Computed values

TaCoAgAl (space group F-43m), on the lattice of TaRuAgAl by LDA => total magnetic moment per atom 0.00 μB per atom
Fr2AsOF5 (space group I4mm), P = 6 GPa by PBEsol (remark: doubtful) => m_h* (harmonic average over directions) 1.543 m0
ErPdSb (space group F-43m) by r2SCAN => ΔH_f -1.32 eV/atom
FeMnSr3O7 (space group Cmcm) by PBEsol+DMFT (remark: not the ground state) => max. long-lived d moment (PM state) 3.681 μB, largest instantaneous d-shell magnetic moment 3.835 μB
SnZnPbS3 (space group P3m1) by PET-OMAD-S (machine-learned potential) => lowest optical phonon frequency at Γ (imaginary shown as negative) 37.13 cm-1
pyrochlore-type In2Si2O7, shear strain of +1.8% between the [001] and [110] directions by r2SCAN => ΔE vs. the undeformed cell 0.858 meV per atom, shear stress τ 1.582 GPa
Bi2La (space group Cmce) by PBEsol => ΔH_f -0.75 eV/atom
HgCd4S2Te3 (space group R3m) by PBEsol => calculated energy band gap 0.00 eV
HfTi2C2 (space group P3m1) by LAK (remark: doubtful: it includes the strain energy of another functional's geometry) => ΔH_f -0.76 eV/atom
La2GeBr2 (space group P-3m1) by HSE06+D3(BJ) (remark: doubtful: it includes the strain energy of another functional's geometry) => ΔH_f -1.82 eV/atom
GaNi7 (space group I4/mmm), in the Fe7Ga lattice by r2SCAN => near-Fermi-level density of states (DOS, window half-width ≈ 0.2 eV) 1.031 states/eV per atom, near-E_F spin polarization -59.26 %, largest on-site spin moment 0.753 μB
TiAl2O5 (space group Pnnm), +3% equibiaxial strain in (010), other strain components zero by PBEsol => mean in-plane normal stress in the tension-positive convention 9.317 GPa
Ga4AgCuAs2Te4 (space group C222), P = 2 GPa by r2SCAN => cell volume per atom 25.9 Å^3/atom
beta-FeB (space group Pnma) by PBEsol => near-Fermi-level density of states (DOS, window half-width ≈ 0.4 eV) 0.801 states/eV per atom, near-E_F spin polarization -65.80 %, largest on-site spin moment 1.183 μB [experiment: ordered moment = 1.1 μB (for Fe, 4 K, magnetisation)]
ramsdellite TiO2, -1.5% axial strain in the [010] direction by PET-OMAD-S (machine-learned potential) => cell volume per atom 11.2 Å^3/atom [experiment: unstrained TiO2 (Pnma): volume = 11.43 Å³/atom (diffraction)]
FeLuSr2O6 (space group Fm-3m), -2% isotropic strain within the (001) plane by PBEsol (remark: not the ground state) => total magnetic moment per atom 0.30 μB per atom